DFT results

Calculations on a (1 1 0)-oriented Mn$_{5}$V$_{4}$Nb surface (P4/mmm) (6.1 Å thick) with GGA-PBEsol (remark: doubtful) yield a magnetization M of 0.29 μB per atom.
With HSE, we obtain for NbCo2Ga (Fm-3m) a magnetization M of 0.53 μB per atom. Experiment gives it a saturation moment per atom of 0.4475 μB (10 K, magnetization).
With HSE, we obtain for a (10$\bar{1}$0)-oriented Al$_{4}$NiCo$_{2}$Rh surface (R$\bar{3}$m) (3.5 Å thick) a magnetization M of 0.35 μB per atom.
Calculations on uranium antimonide (Pm$\bar{3}$m) with GGA-PBEsol yield a magnetization M of 1.41 μB per atom.
With r²SCAN, we obtain for a (001) film of HfAg (about 13 Å thick, with Ti for the outermost Hf) a magnetization M of 0.43 μB per atom.
With HSE, we obtain for Cu$_{3}$BaO$_{4}$ (Cmmm) (remark: doubtful) a magnetization M of 0.12 μB per atom.
With r²SCAN, we obtain for a (1 1 0)-oriented Cu$_{2}$NiPd$_{3}$ surface (P4/mmm) (8.3 Å thick) a magnetization M of 0.24 μB per atom.
With r2SCAN+rVV10, we obtain for TaTiO$_{4}$ (P2$_{1}$/c) a magnetization M of 0.17 μB per atom.